First-principles data

Formula & Space group & System & Theory & Remark & Result & experiment \\
\hline
AgCu$_2$Al & Fm-3m & - & EAM (force field) & - & volume 14.5 Å³ per atom & - \\
In2PAs & P-4m2 & -2% uniaxial strain along [001] & GFN1-xTB (tight binding) & - & energy relative to the unstrained cell 1.195 meV/atom; uniaxial stress, positive in tension -0.695 GPa & - \\
TiHf2NbS8 & Cmm2 & - & MACE-MPA-0 (machine-learned potential) & - & volume 21.4 Å³ per atom & - \\
MnFe$_4$Co$_3$ & Cmm2 & +0.75% biaxial strain in the (001) plane & PBE & - & lattice constant a 2.832 Å; lattice constant b 4.065 Å; lattice constant c 16.00 Å; density 8.207 g/cm³; mean distance to the nearest neighbour 2.445 Å; shortest distance from Fe to its first shell of neighbours 2.443 Å & - \\
boron nitride & Fmm2 & - & rSCAN & doubtful: it includes the strain energy of another functional's geometry & energy relative to the P63/mmc structure -0.37 meV/atom & - \\
cubic BZO & - & - & PBE & - & calculated band gap 3.17 eV & band gap 5.0 eV (perovskite, powder, optical spectroscopy) \\
rubidium hexafluoroantimonate & R-3 & -1.2% biaxial strain in the (10-10) plane & PBEsol & - & lattice constant c 7.648 Å; density 4.115 g/cm³; mean distance to the nearest neighbour 2.037 Å; shortest distance from Sb to its first shell of neighbours 1.909 Å; longest distance from Sb to its first shell of neighbours 1.909 Å; strain normal to the (10-10) plane 0.662 % & unstrained RbSbF6 (R-3): c = 7.861 Å (single crystal, single-crystal X-ray diffraction) \\
AlVO$_2$Se$_2$ & P-6m2 & at 2 GPa & PBE+D3(BJ) & doubtful & density of states within about 0.2 eV of the Fermi level 0.524 states/eV per atom; spin polarisation near the Fermi level -31.00 % & - \\
InGaAlN$_3$ & Cc & - & PBE & - & mean electron effective mass 0.18 electron masses & - \\
Ga$_4$Se$_3$Te$_3$ & - & sheet, on the lattice of Sb4Se3Te3 & HSE06 & doubtful: a control may not isolate what it is meant to, or may not be quite as described & calculated band gap 0.82 eV & - \\
AgCdInSb$_2$ & Cmc2$_1$ & +2% biaxial strain in the (001) plane, other dimensions held & PBE+SOC & - & density of states within about 0.2 eV of the Fermi level 0.366 states/eV per atom & - \\
MgMnBi & F-43m & - & optB86b-vdW & - & volume 23.2 Å³ per atom & - \\